DFT results

Formula, Symmetry, System, measured, Method, Result
Si8CGe7, Amm2, -, -, DFT-PBEsol, calculated band gap 0.00 eV
NaYbSe2, R-3m, -2% axial strain in the [1-100] direction, "unstrained NaYbSe2 (R-3m): volume 24.67 Å³/atom (298 K, diffraction)", DFT-PBE, volume 24.9 Å³/atom